Simulation summary

Sn₂IF₃ in Cmcm / HSE06 hybrid DFT / calculated band gap 3.33 eV
RbBa₂Ta₃O₁₀ in P4/mmm / r²SCAN+rVV10 / calculated band gap 2.45 eV
tetragonal LiBO₂ / an optimally tuned hybrid / calculated band gap 11.13 eV; vs experimental value: LiBO2 (P21/c): optical gap 7.56 eV (vacuum-UV transmission cutoff)
BeSiO₃ in Aem2 / DD-RSH-CAM / calculated band gap 10.45 eV
NaBiNi₂O₆ in P312 / r²SCAN+rVV10 / calculated band gap 0.90 eV
SrHg₂F₆ in P6̄ / HSE06 hybrid DFT / calculated band gap 3.99 eV
Cs₂PdI₆ in I4/mmm / HSE06 hybrid DFT / calculated band gap 0.98 eV
Mg₂HgF₆ in R3 / HSE06 hybrid DFT / calculated band gap 5.12 eV